First-principles data

1. TaWGeSi3 (P4mm), neutral W-on-Ta antisite, 24-atom cell, from the pure elements: LAK (remark: doubtful: it includes the strain energy of another functional's geometry) defect formation enthalpy ΔH_f 0.32 eV
2. ordered InP₀.₆As₀.₄ (C2, no. 5): optB86b-vdW (remark: doubtful: the gap is so narrow that the bands may be crossed or inverted) calculated minimum direct band gap 0.107 eV [observed: InP0.6As0.4 (alloy, F-43m): band gap 0.93 eV (film, 4 K, photoluminescence)]
3. HfAuAg (P4/nmm), (100) surface, 6.9 Å film: r²SCAN N(E) within ~0.2 eV of E_F 0.622 states/eV per atom
4. LaBiO4 (C2/c), (001) surface, 6.2 Å film: HSE12 ionization energy 6.78 eV
5. enargite-type copper(I) tetrathiophosphate, I(S) (site 2 of 3), 3.12% I doping: HSE06 calculated widest band gap in the vicinity of the Fermi level 1.032 eV, calculated electronic gap between occupied and empty levels 1.032 eV, net μ_spin per cell 1 Bohr magnetons, maximum site-projected spin moment 0.224 Bohr magnetons
6. ScNi₄Au (F-43m, no. 216), V(Au) (q = 0), 24-atom host supercell, chemical potentials taken from the elemental phases: SCAN (remark: doubtful: it includes the strain energy of another functional's geometry) defect formation enthalpy ΔH_f 2.45 eV
7. Cu₄Cd₂Si₂TeSe₇ (Cm, no. 8): PET-MAD-S 1.6 (machine-learned potential) enthalpy of formation -0.34 eV per atom
8. TiIn₂ (Cmmm, no. 65): BEEF-vdW N(E) within ~0.2 eV of E_F 0.533 states/eV per atom
9. ZrRhAs (Pnma), (010) surface, 7.8 Å film: MS-B86bl N(E) within ~0.2 eV of E_F 0.552 states/eV per atom
10. Ag₂CdGeSe₃Te(010) surface (Cm, no. 8), t_film = 16.8 Å: HISS calculated minimum direct band gap 1.800 eV
11. BaCaZn (P4/nmm): v2-sregTM N(E) within ~0.2 eV of E_F 0.965 states/eV per atom
12. VTe2 (P-3m1), Zr substituting for V, 1 in 9: HSE03 net μ_spin per cell 13.18 Bohr magnetons, maximum site-projected spin moment 1.967 Bohr magnetons